Simulation summary

* ordered Ge1.5Si1.5N4 in R3, rhombohedral, +1.5% biaxial strain in the (0001) plane: PBEsol (remark: without LO-TO splitting) highest Γ-point phonon frequency 881 cm^-1
* β-USi2 in P6/mmm, hexagonal, +3% biaxial strain in the (10-10) plane, other dimensions held: PET-OMat-S (machine-learned potential) (remark: without LO-TO splitting) highest Γ-point phonon frequency 419 cm^-1
* MgS in P3m1, trigonal: r2SCAN (remark: without LO-TO splitting) highest Γ-point phonon frequency 429 cm^-1 [lab value: MgS (Fm-3m): highest zone-centre phonon 240 cm⁻¹ (infrared spectroscopy)]
* AlCu8 in I4/mmm, tetragonal: MACE-MPA-0 (machine-learned potential) (remark: without LO-TO splitting) highest Γ-point phonon frequency 276 cm^-1
* RaP2O6 in P-31m, trigonal: PBEsol (remark: without LO-TO splitting) highest Γ-point phonon frequency 888 cm^-1
* C6H2B2F2Se4 in P-1, triclinic: HSE06+D3(BJ) (remark: without LO-TO splitting) highest Γ-point phonon frequency 3190 cm^-1
* InPd2Hf in P4/mmm, tetragonal: optB88-vdW (remark: without LO-TO splitting) highest Γ-point phonon frequency 154 cm^-1
* Cd3Nb4 in I4/mmm, tetragonal: PET-OMat-S (machine-learned potential) (remark: without LO-TO splitting) highest Γ-point phonon frequency 215 cm^-1
* Ga2Zr5C3 in R-3m, rhombohedral: PET-MAD-S 1.6 (machine-learned potential) (remark: without LO-TO splitting) highest Γ-point phonon frequency 595 cm^-1
* Ga2ZnAg in Cmcm, orthorhombic: PET-MAD-S 1.6 (machine-learned potential) (remark: without LO-TO splitting) highest Γ-point phonon frequency 224 cm^-1
* Zn5Ag in P4/mmm, tetragonal: HSE12s (remark: without LO-TO splitting) highest Γ-point phonon frequency 165 cm^-1
* LaGdO3 in P6_3/mmc, hexagonal: MACE-MPA-0 (machine-learned potential) (remark: without LO-TO splitting) highest Γ-point phonon frequency 510 cm^-1
* AlB2NSb2 in P3m1, trigonal: PET-MAD-S 1.6 (machine-learned potential) (remark: without LO-TO splitting) highest Γ-point phonon frequency 874 cm^-1
* Fe3In in Fm-3m: r2SCAN (remark: without LO-TO splitting) highest Γ-point phonon frequency 257 cm^-1
* CO2-I, at 2 GPa: rVV10 (remark: without LO-TO splitting) highest Γ-point phonon frequency 2309 cm^-1 [lab value: CO2 (alpha-CO2 (cubic), Pa-3): highest zone-centre phonon 2344 cm⁻¹ (film, 65 K, infrared transmission spectroscopy)]
* Rh7Au in Fm-3m, cubic: GFN1-xTB (tight binding) (remark: without LO-TO splitting) highest Γ-point phonon frequency 209 cm^-1
* CsH3Cu2S2O10 in C2/m, monoclinic: SevenNet-0 (machine-learned potential) (remark: without LO-TO splitting) highest Γ-point phonon frequency 3655 cm^-1
* WTiCu6Se8 in F-43m, cubic: PET-OMAD-S (machine-learned potential) (remark: without LO-TO splitting) highest Γ-point phonon frequency 304 cm^-1
* Fe4Pt3Pd2 in C2/m: EAM (force field) (remark: without LO-TO splitting) highest Γ-point phonon frequency 240 cm^-1
* BiWTi2Zr4 in Amm2, orthorhombic: PBEsol (remark: without LO-TO splitting) highest Γ-point phonon frequency 228 cm^-1
* C14H9I in Pnma, orthorhombic: PET-OMAD-S+D3(BJ) (machine-learned potential) (remark: without LO-TO splitting) highest Γ-point phonon frequency 3090 cm^-1
* Cu4Mg4CdCa in P-1, triclinic: PET-OMat-S (machine-learned potential) (remark: without LO-TO splitting) highest Γ-point phonon frequency 291 cm^-1
* InCoRh2 in I4/mmm, tetragonal: r2SCAN (remark: doubtful: the cell isn't fully relaxed; without LO-TO splitting) highest Γ-point phonon frequency 218 cm^-1
* CdCaOS in P6_3mc, hexagonal: MACE-MPA-0 (machine-learned potential) (remark: without LO-TO splitting) highest Γ-point phonon frequency 531 cm^-1
* C10F8N2 in P2_1/c, monoclinic: rVV10 (remark: without LO-TO splitting) highest Γ-point phonon frequency 2087 cm^-1
* Cu3Si2GeP6 in C2, monoclinic: SevenNet-l3i5 (machine-learned potential) (remark: without LO-TO splitting) highest Γ-point phonon frequency 472 cm^-1
* CuAgPO3 in Pc: PBEsol (remark: without LO-TO splitting) highest Γ-point phonon frequency 1101 cm^-1
* Sn3Ni2CoPd6 in C2/m, monoclinic: MACE-MPA-0 (machine-learned potential) (remark: without LO-TO splitting) highest Γ-point phonon frequency 210 cm^-1
* TaGaBa2O6 in I4/mmm, tetragonal, on the lattice of Sr2GaTaO6: PBEsol (remark: without LO-TO splitting) highest Γ-point phonon frequency 860 cm^-1
* ordered PbZnS1.5Te0.5 in Amm2, orthorhombic: PET-MAD-S 1.6 (machine-learned potential) (remark: without LO-TO splitting) highest Γ-point phonon frequency 273 cm^-1
* In6O in R-3m: PBEsol (remark: without LO-TO splitting) highest Γ-point phonon frequency 491 cm^-1
* PdRbCsSi2 in P3m1, trigonal: PET-OMat-S (machine-learned potential) (remark: without LO-TO splitting) highest Γ-point phonon frequency 636 cm^-1